formula; space group; lab value; method; volume [Å³ per atom]
Sr2MgAg2 intermetallic; C2/c; -; revTPSS; 28.8
rubidium indium telluride (RbInTe2); I4/mcm; -; DFT-r2SCAN; 37.4
BaCeI6; P-31c; -; r²SCAN+rVV10; 47.4
TiPd3In intermetallic; C2/c; -; DFT-r2SCAN; 15.9
Ge15MoO56Sc16; R-3m; -; DFT-r2SCAN; 10.2
lanthanum palladium germanide (LaPd2Ge3); I4/mmm; -; DFT-r2SCAN; 19.8
niobium palladium selenide (Nb2PdSe6); C2/m; -; r²SCAN+rVV10; 22.2
MgGaAl; I41/amd; -; DFT-r2SCAN; 17.8
lithium indium selenide (Li5InSe4); Pmmn; -; r²SCAN+rVV10; 21.9
YMg4Ga2 intermetallic; Cmmm; -; DFT-r2SCAN; 21.6
lanthanum rhenium oxide (La4Re6O19); I23; -; DFT-r2SCAN; 12.8
zinc zirconium nitride (ZnZrN2); Pna2_1; -; r²SCAN+rVV10; 13.4
calcium titanium oxide (Ca3Ti2O7); Cmc2_1; -; DFT-HSE06; 11.8
ZrTi2 intermetallic; P6/mmm; -; DFT-r2SCAN; 19.6
Sr3Hg2; P4/mbm; -; DFT-r2SCAN; 36.3
dolomite-type B2O6SnSr; R-3; volume 11.82 Å³/atom (diffraction); DFT-r2SCAN; 11.9
lanthanum scandium nickel phosphide (LaScNiP2); P-3m1; -; DFT-r2SCAN; 19.1
sodium bismuth niobium oxide (NaBi5Nb4O18); Cm; -; DFT-r2SCAN; 13.6
copper selenide (Cu9Se8); R3m; -; r²SCAN+rVV10; 19.2
Sc4V23Ge24Sb; C2; -; DFT-r2SCAN; 15.3
cesium copper scandium telluride (CsCu2Sc3Te6); C2/m; -; r²SCAN+rVV10; 29.1
Al11AsN24Sc12; Pm; -; DFT-HSE06; 12.1
mercury cadmium zinc telluride (Hg2Cd2ZnTe5); I-4m2; -; r²SCANh; 33.8
In7SbSi8O28; C2; -; r²SCANh; 12.0